- Ga₈Te₂Se₅S, 2D sheet: HSE06@PBE computed band gap 2.49 eV
- Pb₃WO₅BrCl (Cmcm): PBEsol0 computed band gap 4.07 eV
- ordered AlSb₀.₇₅P₀.₂₅ (P4̄3m), +1% [111] uniaxial strain: GW (G₀W₀@PBE) computed band gap 1.37 eV
- ordered W₀.₅Mo₀.₅Se₂ (P6̄m2), (0001) in-plane biaxial strain of +2%: HSE06@PBE computed band gap 1.14 eV [experiment: W0.5Mo0.5Se2 (monolayer, P63/mmc): optical gap 1.63 eV (monolayer, 12 K, photoluminescence)]
- ordered Cd₀.₂₅Mg₀.₇₅O (Cm), [010], [001] shear strain component = +1.8%: WC computed band gap 1.74 eV
- HfSn₃O₈ (P4̄m2): GW (G₀W₀@PBE) computed band gap 2.48 eV
- In2CN (R-3m), on the lattice of Sc2CN: r²SCAN computed band gap 0.00 eV
- Be₃ZnO₄ (I4̄2m), (001) in-plane biaxial strain of +1.5%: PBE0@PBE computed band gap 7.01 eV
- ScNbP2 (Pmc21): r²SCAN computed band gap 0.00 eV
- Sn₄Si₄C₅Ge₃ (Pm), (100) in-plane biaxial strain of -2.25%: r²SCAN computed band gap 0.00 eV
- ordered MoS₁.₇₅Se₀.₂₅ (P3m1), (0001) in-plane biaxial strain of -0.5%: DFT-LDA computed band gap 0.61 eV
- ScIn₃Al₂N₆ (Cm): GGA-PBEsol computed band gap 1.12 eV